First-principles data

orthorhombic Rb<sub>4</sub>F<sub>3</sub>Br [Pmmm] by SOGGA11 (remark: doubtful) => directional harmonic mean hole mass ⟨1/m<sub>h</sub>*⟩⁻¹ 7.390 m_e
orthorhombic Mg<sub>3</sub>MnO<sub>4</sub> [Cmmm] by DFT (r2SCAN) (remark: doubtful) => directional harmonic mean hole mass ⟨1/m<sub>h</sub>*⟩⁻¹ 2.846 m_e
orthorhombic PbTiSe<sub>3</sub> [Amm2] by TASK => directional harmonic mean hole mass ⟨1/m<sub>h</sub>*⟩⁻¹ 0.721 m_e
BiSbSe3 [Cc] by DFT-PBEsol (remark: doubtful: the gap is so narrow that the bands may be inverted) => directional harmonic mean hole mass ⟨1/m<sub>h</sub>*⟩⁻¹ 0.512 m_e
wurtzite indium phosphide by DFT-PBEsol => directional harmonic mean hole mass ⟨1/m<sub>h</sub>*⟩⁻¹ 0.149 m_e; vs experimental value: InP (P63mc): hole mass = 0.25 m_e (nanostructure, in the basal plane, magneto-photoluminescence up to 29 T)
C16H12O2 [P21] by rVV10 (remark: doubtful) => directional harmonic mean hole mass ⟨1/m<sub>h</sub>*⟩⁻¹ 2.977 m_e
trigonal CaCu<sub>2</sub>Te<sub>2</sub> [P-3m1] by DFT (r2SCAN) => directional harmonic mean hole mass ⟨1/m<sub>h</sub>*⟩⁻¹ 0.266 m_e
tetragonal mercurous iodide [I4/mmm], pressurized to 1 GPa by r2SCAN+D3(BJ) => directional harmonic mean hole mass ⟨1/m<sub>h</sub>*⟩⁻¹ 0.472 m_e
tetragonal Tl<sub>2</sub>SeCl<sub>4</sub>Br<sub>2</sub> [I4/mmm] by SCAN => directional harmonic mean hole mass ⟨1/m<sub>h</sub>*⟩⁻¹ 2.866 m_e
orthorhombic LiTaS<sub>3</sub> [Pnma], (010) plane strained biaxially by +3% by AM05 => directional harmonic mean hole mass ⟨1/m<sub>h</sub>*⟩⁻¹ 1.472 m_e
NaSbV4O12 [P-1], +2% biaxial strain in the (001) plane by vdW-DF-cx (remark: doubtful) => directional harmonic mean hole mass ⟨1/m<sub>h</sub>*⟩⁻¹ 4.839 m_e
HgMoO4 [P2/c] by DFT (r2SCAN) => directional harmonic mean hole mass ⟨1/m<sub>h</sub>*⟩⁻¹ 1.074 m_e
monoclinic C<sub>7</sub>H<sub>3</sub>F<sub>2</sub>N [P2<sub>1</sub>/m], pressurized to 1 GPa by DFT (LDA) (remark: doubtful) => directional harmonic mean hole mass ⟨1/m<sub>h</sub>*⟩⁻¹ 2.729 m_e
wurtzite CdTe [P63mc], +1.2% shear strain between [11-20] and [1-100] by DFT (r2SCAN) => directional harmonic mean hole mass ⟨1/m<sub>h</sub>*⟩⁻¹ 0.259 m_e, E<sub>strained</sub> − E<sub>unstrained</sub> 0.195 meV/atom, τ<sub>shear</sub> 0.158 GPa; vs experimental value: unstrained CdTe (zincblende, F-43m): hole mass = 0.66 m_e
cubic Hf<sub>4</sub>Rh<sub>4</sub>Sb<sub>3</sub>As [P-43m] by DFT (r2SCAN) => directional harmonic mean hole mass ⟨1/m<sub>h</sub>*⟩⁻¹ 0.324 m_e
monoclinic diphosphorus trisulfide [P2<sub>1</sub>/c], lattice parameters set to As<sub>2</sub>S<sub>3</sub> values by r2SCAN+D3(BJ) => directional harmonic mean hole mass ⟨1/m<sub>h</sub>*⟩⁻¹ 1.538 m_e
monoclinic PNO<sub>2</sub>F<sub>6</sub> [C2/m], pressurized to 1 GPa by r2SCAN+D3(BJ) (remark: doubtful) => directional harmonic mean hole mass ⟨1/m<sub>h</sub>*⟩⁻¹ 7.882 m_e
orthorhombic TlVF<sub>8</sub> [Amm2] by WC => directional harmonic mean hole mass ⟨1/m<sub>h</sub>*⟩⁻¹ 0.958 m_e
triclinic C<sub>12</sub>H<sub>14</sub>N<sub>4</sub>O<sub>6</sub>Hg [P-1] by rVV10 (remark: doubtful) => directional harmonic mean hole mass ⟨1/m<sub>h</sub>*⟩⁻¹ 3.610 m_e
monoclinic MgCd<sub>2</sub>Te<sub>3</sub> [Cc] by EV93 => directional harmonic mean hole mass ⟨1/m<sub>h</sub>*⟩⁻¹ 0.332 m_e
In2GaP2As [Cm] by DFT (r2SCAN) => directional harmonic mean hole mass ⟨1/m<sub>h</sub>*⟩⁻¹ 0.148 m_e, Hill-averaged shear modulus G<sub>H</sub> 37.94 GPa, modulus of elasticity (Hill average) 96.26 GPa, Hill-averaged Poisson ratio 0.269, Vickers hardness (empirical model) 5.729 GPa
monoclinic C<sub>2</sub>H<sub>8</sub>N<sub>4</sub>O<sub>3</sub> [P2<sub>1</sub>/c], pressurized to 1 GPa by r2SCAN+D4 (remark: doubtful) => directional harmonic mean hole mass ⟨1/m<sub>h</sub>*⟩⁻¹ 3.520 m_e
Cd3Zn5S6Te2 [P3m1] by r2SCAN+D3(BJ)-ATM => directional harmonic mean hole mass ⟨1/m<sub>h</sub>*⟩⁻¹ 0.338 m_e
Rb2SnH5F [I4mm] by SCAN => directional harmonic mean hole mass ⟨1/m<sub>h</sub>*⟩⁻¹ 1.145 m_e